Calculated properties

orthorhombic Li3BiO4 in Pmn2_1, orthorhombic; PBEsol; crystal density 5.122 g/cm^3; mean nearest-neighbour distance 1.960 angstrom; cell parameter a 6.551 angstrom; unit cell dimension b 5.658 angstrom; cell parameter along the c axis 5.139 angstrom; average Bi-site bond length (4 nearest neighbors) 2.017 angstrom
cubic Laves phase YCo2 in Fd-3m; PBEsol; crystal density 7.858 g/cm^3; mean nearest-neighbour distance 2.634 angstrom; cell parameter a 7.044 angstrom; average Y-site bond length (16 nearest neighbors) 2.953 angstrom; vs experiment: a = 7.22 Å (C15)
tetragonal LiLaW2Se8 in I-4, tetragonal; PBEsol; crystal density 6.019 g/cm^3; mean nearest-neighbour distance 2.440 angstrom; cell parameter a 6.385 angstrom; cell parameter along the c axis 15.50 angstrom; mean first-shell distance ⟨R⟩ for the Se site 2.325 angstrom
orthorhombic HgPb3STe3 in Pmm2, orthorhombic; PBEsol; crystal density 8.228 g/cm^3; mean nearest-neighbour distance 2.869 angstrom; cell parameter a 4.490 angstrom; unit cell dimension b 12.05 angstrom; cell parameter along the c axis 4.612 angstrom; average Pb-site bond length (4 nearest neighbors) 3.123 angstrom
GaAlAs2 in P3m1; PBE; crystal density 4.329 g/cm^3; mean nearest-neighbour distance 2.483 angstrom; cell parameter a 4.047 angstrom; cell parameter along the c axis 20.00 angstrom; average As-site bond length (4 nearest neighbors) 2.486 angstrom
cubic SrZn13 in Fm-3c, cubic, under biaxial strain of -2% in the (001) plane; PBEsol; crystal density 7.403 g/cm^3; mean nearest-neighbour distance 2.544 angstrom; min. Zn–1NN distance 2.466 angstrom; d_max from Zn to its first coordination shell 2.935 angstrom; strain component in the direction normal to (001) 0.951 %
monoclinic TaNb2SbO10 in Pm, monoclinic; r2SCAN; crystal density 5.562 g/cm^3; cell parameter a 3.874 angstrom; unit cell dimension b 3.844 angstrom; cell parameter along the c axis 13.00 angstrom; lattice angle β of the conventional cell 90.09 °; average Sb-site bond length (5 nearest neighbors) 1.955 angstrom
YN in P63/mmc, started as NiAs type; PBE; crystal density 5.655 g/cm^3; mean nearest-neighbour distance 2.475 angstrom; cell parameter a 3.411 angstrom; cell parameter along the c axis 5.997 angstrom; shortest interatomic distance involving Y 2.475 angstrom; vs experiment: YN (Fm-3m): density = 5.89 g/cm³ (X-ray density)
CuAu-ordered AgInSe2 in P-4m2, tetragonal; PBEsol; crystal density 5.792 g/cm^3; mean nearest-neighbour distance 2.602 angstrom; cell parameter a 4.211 angstrom; cell parameter along the c axis 6.154 angstrom; average Ag-site bond length (4 nearest neighbors) 2.597 angstrom; vs experiment: AgInSe2 (chalcopyrite, I-42d): density = 5.81 g/cm³ (X-ray)
monoclinic SnGe2SiS5 in Cm, monoclinic; PBE; crystal density 3.724 g/cm^3; mean nearest-neighbour distance 2.353 angstrom; cell parameter a 11.81 angstrom; unit cell dimension b 5.388 angstrom; cell parameter along the c axis 8.603 angstrom; lattice angle β of the conventional cell 132.5 °
orthorhombic OsC2 in Pmmn, orthorhombic; r2SCAN; crystal density 10.54 g/cm^3; mean nearest-neighbour distance 1.606 angstrom; cell parameter a 2.781 angstrom; unit cell dimension b 4.145 angstrom; average C-site bond length (3 nearest neighbors) 1.827 angstrom
tetragonal ScMn2AlAs in I4mm, tetragonal, AFM, alternating (100) planes; PBEsol; crystal density 5.556 g/cm^3; mean nearest-neighbour distance 2.500 angstrom
tetragonal CaCu2P2 in I4/mmm, tetragonal; PBEsol; crystal density 5.006 g/cm^3; mean nearest-neighbour distance 2.467 angstrom; cell parameter a 3.962 angstrom; cell parameter along the c axis 9.683 angstrom; average Ca-site bond length (16 nearest neighbors) 3.078 angstrom
NaPF6 in Fm-3m; PBEsol; crystal density 2.287 g/cm^3; mean nearest-neighbour distance 1.712 angstrom; cell parameter a 7.872 angstrom; average P-site bond length (6 nearest neighbors) 1.627 angstrom; vs experiment: density = 2.505 g/cm³ (cubic), a = 7.614 Å (diffraction)
rhombohedral Zr2NiCo3 in R-3m, rhombohedral; PBE; crystal density 8.398 g/cm^3; mean nearest-neighbour distance 2.581 angstrom; cell parameter a 4.897 angstrom; cell parameter along the c axis 11.94 angstrom; average Ni-site bond length (6 nearest neighbors) 2.441 angstrom
trigonal In2GaSb3 in P3m1, trigonal; r2SCAN; crystal density 5.555 g/cm^3; mean nearest-neighbour distance 2.746 angstrom; cell parameter a 4.537 angstrom; cell parameter along the c axis 11.14 angstrom; average Sb-site bond length (4 nearest neighbors) 2.782 angstrom
tetragonal ScTiTaO6 in P4_2nm, tetragonal; PBE; crystal density 5.862 g/cm^3; mean nearest-neighbour distance 1.991 angstrom; cell parameter a 4.754 angstrom; cell parameter along the c axis 9.268 angstrom; average Sc-site bond length (6 nearest neighbors) 2.118 angstrom
rhombohedral ordered Cs0.5Rb0.5Cl in R-3m, rhombohedral; PBE; crystal density 2.939 g/cm^3; mean nearest-neighbour distance 3.413 angstrom; cell parameter a 4.865 angstrom; cell parameter along the c axis 23.91 angstrom; average Cl-site bond length (6 nearest neighbors) 3.445 angstrom
Pt2Sn3 in P63/mmc; PBE; crystal density 11.10 g/cm^3; mean nearest-neighbour distance 2.760 angstrom; cell parameter a 4.420 angstrom; cell parameter along the c axis 13.20 angstrom; mean first-shell distance ⟨R⟩ for the Sn site 2.821 angstrom; vs experiment: a = 4.34, c = 12.96 Å (D5_b (Pt2Sn3 type))
orthorhombic GaB5N4P2 in Amm2, orthorhombic; PBE+D3(BJ); crystal density 2.787 g/cm^3; mean nearest-neighbour distance 1.561 angstrom; cell parameter a 6.728 angstrom; unit cell dimension b 2.825 angstrom; cell parameter along the c axis 15.15 angstrom; average Ga-site bond length (3 nearest neighbors) 1.759 angstrom
tetragonal MgCdGe in I-4m2, tetragonal; PBEsol; crystal density 5.231 g/cm^3; mean nearest-neighbour distance 2.789 angstrom; cell parameter a 4.689 angstrom; cell parameter along the c axis 6.046 angstrom; average Ge-site bond length (6 nearest neighbors) 2.867 angstrom
rhombohedral CoPd in R-3m, rhombohedral; PBE; crystal density 10.24 g/cm^3; mean nearest-neighbour distance 2.649 angstrom; cell parameter a 2.685 angstrom; cell parameter along the c axis 12.89 angstrom; average Co-site bond length (12 nearest neighbors) 2.667 angstrom
tetragonal AlWMo in I4mm, tetragonal; PBEsol; crystal density 11.09 g/cm^3; mean nearest-neighbour distance 2.673 angstrom; cell parameter a 3.229 angstrom; cell parameter along the c axis 8.814 angstrom; average Al-site bond length (14 nearest neighbors) 2.907 angstrom
Sn3Sb2 in Pn-3m; PBEsol; crystal density 5.665 g/cm^3; mean nearest-neighbour distance 3.056 angstrom; cell parameter a 7.057 angstrom; average Sb-site bond length (6 nearest neighbors) 3.056 angstrom
MoTi2Al in Fm-3m; LDA; crystal density 6.003 g/cm^3; mean nearest-neighbour distance 2.698 angstrom; cell parameter a 6.231 angstrom; average Ti-site bond length (8 nearest neighbors) 2.698 angstrom
Ba2SrHf3O9 in P4/mmm; PBE; crystal density 7.853 g/cm^3; mean nearest-neighbour distance 2.259 angstrom; cell parameter a 4.187 angstrom; cell parameter along the c axis 12.56 angstrom; average Hf-site bond length (6 nearest neighbors) 2.094 angstrom
trigonal Al8Te2Se3S3 in P3m1, trigonal; PBE+D3(BJ); crystal density 3.372 g/cm^3; mean nearest-neighbour distance 2.456 angstrom; cell parameter a 3.749 angstrom; cell parameter along the c axis 32.53 angstrom; average Al-site bond length (4 nearest neighbors) 2.486 angstrom
ZnAl2O4 spinel in Fd-3m, cubic; PBE; crystal density 4.454 g/cm^3; mean nearest-neighbour distance 1.939 angstrom; cell parameter a 8.177 angstrom; average Al-site bond length (6 nearest neighbors) 1.933 angstrom; vs experiment: density = 4.58 g/cm³ (spinel, specific gravity), a = 8.086 Å (spinel, X-ray diffraction)
trigonal SnCdHgSe3 in P3m1, trigonal; r2SCAN; crystal density 5.793 g/cm^3; mean nearest-neighbour distance 2.700 angstrom; cell parameter a 4.347 angstrom; cell parameter along the c axis 11.71 angstrom; average Sn-site bond length (4 nearest neighbors) 2.941 angstrom
WNbSiGe in Pmm2; PBEsol; crystal density 9.989 g/cm^3; mean nearest-neighbour distance 2.561 angstrom; cell parameter a 3.065 angstrom; unit cell dimension b 7.523 angstrom; cell parameter along the c axis 5.443 angstrom; average W-site bond length (11 nearest neighbors) 2.818 angstrom
trigonal Zr2HfC3 in P-3m1, trigonal; PBE; crystal density 8.524 g/cm^3; mean nearest-neighbour distance 2.340 angstrom; cell parameter a 3.316 angstrom; cell parameter along the c axis 8.121 angstrom; average Hf-site bond length (6 nearest neighbors) 2.331 angstrom
cubic SrTiO3 in Pm-3m, cubic, under biaxial strain of +0.75% in the (001) plane; PBEsol; crystal density 5.098 g/cm^3; mean nearest-neighbour distance 2.113 angstrom; min. Ti–1NN distance 1.939 angstrom; d_max from Ti to its first coordination shell 1.963 angstrom; strain component in the direction normal to (001) -0.433 %; vs experiment: unstrained SrTiO3 (Pm-3m): density = 5.122 g/cm³ (293 K)